DFT results

Crystal	Symmetry	System	Method	Remark	Result	measured
B20 CoSi	P213	+1.2% uniaxial strain along [110]	LDA	-	volume 10.4 Å³ per atom	-
SrAgSi	I-4m2	-	r2SCAN+D3(BJ)	-	volume 24.6 Å³ per atom	-
Ga4Pd4NbZr3	Cm	-	SG4	doubtful: it includes the strain energy of another functional's geometry	ΔHf -0.62 eV atom⁻¹	-
In2Ni3Ca	P6/mmm	-	r²SCAN	-	near-Fermi-level density of states (DOS, window half-width ≈ 0.2 eV) 0.406 states/eV per atom; direction-averaged ωp 4.509 eV; ωp (basal plane) 2.660 eV; unscreened plasma frequency along c 6.844 eV; direction-averaged resistivity scaling figure of merit (ρ0λ) 16.02 10⁻¹⁶ Ω m²; in-plane ρ0 × λ (⊥ c) 34.54 10⁻¹⁶ Ω m²	-
Ti2SrN3	Immm	-	r²SCAN	-	ρ 4.982 g cm⁻³; average nearest-neighbor distance 2.104 angstrom; lattice parameter along the a axis 3.455 angstrom; length of lattice vector b 4.188 angstrom; c-axis lattice parameter 10.38 angstrom; mean distance between the strontium site and the 8 closest atoms 2.749 angstrom	-
Ga3InBa	I-4m2	-	MS2	-	volume 23.8 Å³ per atom	-
AlAgSeTe	Cc	-	GGA-PBEsol	-	volume 26.8 Å³ per atom	-
In4GaN5	Immm	-	r2SCAN+D3(BJ)-ATM	-	computed bandgap 0.53 eV	Ga0.2In0.8N (alloy, P63mc): band gap = 0.98 eV (film, 10 K, photoluminescence)
ScRbTe2	R-3m	[1-100] axis strained by +1%, remaining dimensions unchanged	LDA	-	strain-induced change in total energy 0.566 meV atom⁻¹; uniaxial stress (tension positive) 0.632 GPa	-
Nb2Ni4Al3Ge3	I4/mmm	at 10 GPa	HISS	-	near-Fermi-level density of states (DOS, window half-width ≈ 0.4 eV) 0.183 states/eV per atom	-
AuHgRbS2	Cmme	-	MACE-MPA-0 (machine-learned potential)	-	ΔHf -0.50 eV atom⁻¹	-
Ga2Ru2YC	P4/mmm	-	r²SCAN	-	volume 15.2 Å³ per atom	-